First-principles data

DFT-PBEsol run on barium calcium tungstate [No. 87], -4.5% biaxial strain in the (110) plane, other dimensions held finished: calculated VBM–CBM gap = 2.94 eV [lab value: unstrained Ba2CaWO6 (I4/m): band gap 3.6 eV (powder, diffuse reflectance)]
DFT-PBE run on C2 Ta1 V1 [No. 123] finished: elastic stiffness constant C13 = 118.0 GPa, elastic stiffness constant C33 = 685.9 GPa, elastic stiffness constant C44 = 179.8 GPa, Poisson's ratio (Hill) = 0.218, polycrystalline longitudinal elastic wave velocity vl = 7.580 km/s, speed of sound (shear waves, polycrystal) = 4.552 km/s
DFT-PBE run on palladium disulfide [No. 164] finished: electronic density of states near the Fermi level (within about 0.2 eV) = 0.308 states/eV per atom, mean Fermi velocity ⟨vF⟩ = 4.200 10⁵ m/s
MACE-MPA-0 (machine-learned potential) run on Mg2SnS4 [Pnma], -1.2% uniaxial strain along [010] finished: volume per atom = 22.1 Å^3/atom
DFT-r2SCAN run on Pb2HfTiO6 [Pmm2] (remark: without LO-TO splitting) finished: highest optical phonon frequency at Γ = 729 cm⁻¹
LAK run on Co2Zn11 [I-43m] (remark: doubtful) finished: electronic density of states near the Fermi level (within about 0.4 eV) = 0.390 states/eV per atom
PET-MAD-S 1.6 (machine-learned potential) run on rock-salt silver chloride finished: volume per atom = 21.5 Å^3/atom [lab value: volume 21.33 Å³/atom (diffraction)]
DFT-PBEsol run on HfC [P63/mmc], started as wurtzite finished: volume per atom = 14.5 Å^3/atom
DFT (LDA) run on BaPb3 [R-3m], +2% uniaxial strain along [0001], other dimensions held finished: calculated VBM–CBM gap = 0.00 eV [lab value: unstrained BaPb3 (R-3m): band gap 0 eV (a metal, no gap)]
PET-OMAD-S (machine-learned potential) run on Mo1 W7 [No. 115], -1.6% uniaxial strain along [001] finished: E(ε) − E(0) = 5.651 meV/atom, longitudinal stress in uniaxial tension (+) or compression (−) = -7.243 GPa
non-SCC DFTB (tight binding) run on C [Fd-3m], -3% uniaxial strain along [001] finished: E(ε) − E(0) = 17.45 meV/atom, longitudinal stress in uniaxial tension (+) or compression (−) = -32.85 GPa
rVV10 run on GaGe2SbTe5 [P3m1], +0.75% biaxial strain in the (0001) plane finished: perpendicular strain ε⊥ along the (0001) normal = -0.870 %
PET-OMat-S (machine-learned potential) run on As1 In3 P1 Sb1 [No. 156] (remark: without LO-TO splitting) finished: highest optical phonon frequency at Γ = 286 cm⁻¹
SevenNet-0+D3(BJ) (machine-learned potential) run on HfTi3O8 [P-4m2], +1% biaxial strain in the (100) plane finished: volume per atom = 12.3 Å^3/atom
PBEsol+D3 run on BiSeI [Pnma], on the lattice of BiSI (remark: doubtful) finished: conduction-band effective mass = 0.23 m_0
PET-OMat-S (machine-learned potential) run on Ge3 Hf3 N8 [No. 146] finished: incompressibility = 147 GPa
DFT-PBEsol run on pyrite platinum diphosphide, +3% biaxial strain in the (001) plane, other dimensions held finished: static relative permittivity = 24.3
DFT-r2SCAN run on As1 Nb2 P3 Ta2 [No. 5], +2% uniaxial strain along [100], other dimensions held finished: E(ε) − E(0) = 8.239 meV/atom, longitudinal stress in uniaxial tension (+) or compression (−) = 8.093 GPa
PET-OMAD-S (machine-learned potential) run on LiVO2 [R-3m], -1% uniaxial strain along [0001] (remark: without LO-TO splitting) finished: highest optical phonon frequency at Γ = 616 cm⁻¹
GLLB-SC run on Ag1 S2 Y1 [No. 166] (remark: doubtful) finished: orientationally averaged effective hole mass (harmonic average) = 0.637 m_0
HSE06@PBE run on Ge5Si7 [Cm], +1% biaxial strain in the (001) plane finished: calculated VBM–CBM gap = 0.89 eV
DFT-PBE run on hcp tantalum finished: electronic density of states near the Fermi level (within about 0.2 eV) = 1.306 states/eV per atom, ΔE vs. BCC = 275.3 meV/atom
PET-OMat-S (machine-learned potential) run on Mo2 Ta1 W2 [No. 12], +1.6% biaxial strain in the (001) plane finished: volume per atom = 16.6 Å^3/atom
r2SCANh run on Br1 I1 Pb1 [No. 156], +0.8% biaxial strain in the (0001) plane finished: calculated VBM–CBM gap = 3.27 eV